Simulation summary

With r2SCAN meta-GGA, we obtain for trigonal In3Ag2Co2Sb3 (space group P3m1, no. 156) a volume per atom of 21.3 Å3/atom.
With DFT (PBEsol), we obtain for hexagonal CoIr3Ge2 (space group P-6m2, no. 187) (under 4 GPa) a volume per atom of 13.4 Å3/atom.
Calculations on HoSeH (space group P-6m2) with DFT (PBEsol) (remark: not the ground state) yield a volume per atom of 15.8 Å3/atom.
Calculations on Cu2CdGeS3Se (space group Cm) with HSE06 hybrid DFT yield a volume per atom of 20.9 Å3/atom.
With DFT-LDA, we obtain for MnWN2 (space group P63/mmc) a volume per atom of 8.9 Å3/atom.
With r2SCAN+rVV10, we obtain for CSe2 (space group Pa-3) (at 0.5 GPa) a volume per atom of 27.8 Å3/atom.
Calculations on triclinic C4H20B4Cl2N2O6 (space group P-1, no. 2) (under 3 GPa) with PET-OMat-S+D3(BJ) (machine-learned potential) yield a volume per atom of 8.1 Å3/atom.
With DFT (PBEsol), we obtain for tetragonal HfGeO4 (space group I-4m2, no. 119) a volume per atom of 12.3 Å3/atom. Measurements on HfGeO4 (I41/a) find a volume of 10.34 Å³/atom (diffraction).